* mercury(II) sulfide in P6₃mc: PET-OMat-S (machine-learned potential) bulk elastic modulus 48 GPa; vs measured: HgS (α (cinnabar), P3121): bulk modulus 19.4 GPa (298 K)
* Ge₂SSe in P1: rVV10 bulk elastic modulus 29 GPa
* TaMo₃C₄ in Pm3̄m: PBEsol bulk elastic modulus 355 GPa
* Mg₂Zn₅O₇ in R3m: rigid-ion Morse (force field) bulk elastic modulus 142 GPa
* SnSiO4 in Cmmm: PET-OMat-S (machine-learned potential) bulk elastic modulus 218 GPa
* TiTaCu₂ in Pmmm: PBEsol bulk elastic modulus 166 GPa
* GaAlSb₂ in P4̄m2: PBEsol bulk elastic modulus 54 GPa
* Zr₃GeO₈ in R3̄m: rigid-ion Morse (force field) bulk elastic modulus 293 GPa
* rock-salt HfN in Fm-3m: PET-OMAD-S (machine-learned potential) bulk elastic modulus 264 GPa; vs measured: bulk modulus 306 GPa (rock salt)
* CaAgGaSb₂ in P3m1: SevenNet-0 (machine-learned potential) bulk elastic modulus 36 GPa
* Mn₃CoSi₄ in R3: PET-OMat-S (machine-learned potential) bulk elastic modulus 167 GPa
* beta-trisilicon tetranitride in P6₃/m, started as P63/m: MACE-MPA-0 (machine-learned potential) bulk elastic modulus 239 GPa; vs measured: bulk modulus 225 GPa (β, ceramic, sintered with 2 wt% Al2O3 and 6 wt% Y2O3, over 99.5% dense)
* La2AuAgSb4 in P-4m2: PET-OMat-S (machine-learned potential) bulk elastic modulus 60 GPa
* TiSiC2 in P63mc: PET-OMat-S (machine-learned potential) bulk elastic modulus 180 GPa
* cubic thallous iodide: r²SCAN+rVV10 bulk elastic modulus 23 GPa; vs measured: TlI (Cmcm): bulk modulus 17.1 GPa
* Sn₂GeSi₃N₈ in Pm: SevenNet-0 (machine-learned potential) bulk elastic modulus 166 GPa
* Co₃Ag in P6̄m2: EAM (force field) bulk elastic modulus 155 GPa
* SrZnSi₃ in I4mm: PET-MAD-S 1.6 (machine-learned potential) bulk elastic modulus 66 GPa
* Co₂NiIn in I4/mmm: SevenNet-0 (machine-learned potential) bulk elastic modulus 149 GPa
* ZrPtGe in F4̄3m: SCAN bulk elastic modulus 171 GPa
* GeSiS₄ in P4̄m2: LDA bulk elastic modulus 39 GPa
* Co3Fe in Pm-3m: PBE bulk elastic modulus 201 GPa
* Ti₂Mo₂CN₃ in P3m1: PET-OMat-S (machine-learned potential) bulk elastic modulus 285 GPa
* cobalt metal in Im3̄m: r2SCAN (remark: doubtful: the cell is unstable against strain in DFT) bulk elastic modulus 203 GPa; vs measured: Co (P63/mmc): bulk modulus 191 GPa